Calculations on beryllium oxide [P63/mmc] with r2SCAN meta-GGA yield a volume of 8.4 Å³ per atom. Experiment gives BeO (P63mc) a volume of 6.90 Å³/atom (diffraction).
With r2SCAN meta-GGA, we obtain for Ta2VN5 [C2/m] a volume of 12.1 Å³ per atom.
Calculations on Cr2NbO6 [P42/mnm] with r²SCAN+U yield a volume of 10.4 Å³ per atom.
Calculations on TmSc3O6 [R3] with r2SCAN meta-GGA yield a volume of 12.4 Å³ per atom.